Ti2Ni4CdGa (P4/mmm); GGA-PBEsol; V/N 13.0 Å³/atom
In3Sc4Te (Cmmm, #65), constrained to the Sc4Bi3Te lattice; GGA-PBEsol; density of states N(E) averaged over approximately E_F ± 0.2 eV 0.833 states/eV per atom
titania (TiO2) (Fd-3m, #227); GGA-PBEsol (remark: without LO-TO splitting); ω_max(Γ) 990 1/cm; vs observed: TiO2 (rutile, P42/mnm): highest zone-centre phonon = 826 cm⁻¹ (Raman)
NiCuLaGe2 (I-4m2, #119); MACE-MPA-0 (machine-learned potential); wavenumber of the lowest-lying optical phonon at the Brillouin zone centre (negative if imaginary) 38.88 1/cm
α-tetrathiafulvalene (C6H4S4) (P2_1/c, #14), biaxial ε_∥ = +1%, (001) plane; r2SCANh; calculated direct gap E_g,dir 2.136 eV
sodium bismuth sulfide (NaBiS2) (Pm, #6); GGA-PBEsol; calculated electronic band gap 1.02 eV; vs observed: NaBiS2 (alloy, Fm-3m): band gap = 1.4 eV (nanostructure, optical absorption)
Zn6CoLa (P4/mmm, #123); vdW-DF-cx (remark: not the ground state); V/N 16.9 Å³/atom
Hf4Se3Te5, isolated sheet, strained +0.75% along both in-plane axes; r²SCAN; EA 4.73 eV
NbAg2CuS3Te (Cc, #9); HSE06; total energy with respect to the Cm configuration with 67% unlike-atom pairs 10.83 meV/atom
Sr2MgI6 (C2/m); rev-vdW-DF2; harmonic mean of the directional hole effective masses 0.733 m_e; polycrystalline shear modulus in the Voigt-Reuss-Hill approximation 5.86 GPa; Hill-averaged Young's modulus 15.21 GPa; Poisson's ratio (Hill) 0.299
PdNi6 (C2/m); PET-OMat-S (machine-learned potential); K_0 197 GPa
Sn3As4 (P-43m, #215), under 2 GPa pressure; B3PW91; calculated electronic band gap 1.56 eV